First-principles data

TaNbSi2P2 [No. 99] / PBEsol / cell volume per atom 15 Å³/atom
Mg15Rh3Cu2Hg [No. 12] / PBEsol / cell volume per atom 19 Å³/atom
Ga3BN2P2 [No. 156] / r2SCAN / cell volume per atom 14 Å³/atom
TaCoAl [P-62m] / PBEsol / cell volume per atom 14 Å³/atom
Sc4CNSe2 [No. 10] / PBEsol / cell volume per atom 15 Å³/atom
In3GaSe3S [No. 8] / MACE-MPA-0+D3(BJ) (machine-learned potential) / cell volume per atom 28 Å³/atom
Y2LuSc3Pd6 [No. 71] / r2SCAN / cell volume per atom 19 Å³/atom
BaTaSbO6 [P312] / MACE-MPA-0 (machine-learned potential) / cell volume per atom 16 Å³/atom
ScTiCo2 [No. 225] / r2SCAN (remark: doubtful) / cell volume per atom 14 Å³/atom
HfAuIn [No. 187] / PBEsol / cell volume per atom 19 Å³/atom
Ag3SiTe4 [No. 31] / r2SCAN / cell volume per atom 30 Å³/atom
Ba2Zn3HgAl2Ge2 [No. 5] / PBEsol / cell volume per atom 22 Å³/atom
Al6SO2Se6 [No. 44] / MACE-MPA-0 (machine-learned potential) / cell volume per atom 24 Å³/atom
samarium mononitride [No. 225] / r2SCAN / cell volume per atom 16 Å³/atom [measured: volume 16.08 Å³/atom (diffraction)]
CsVS2 [No. 15] / PBEsol / cell volume per atom 29 Å³/atom
AgCd2AlO4 [No. 121] / MACE-MPA-0 (machine-learned potential) / cell volume per atom 15 Å³/atom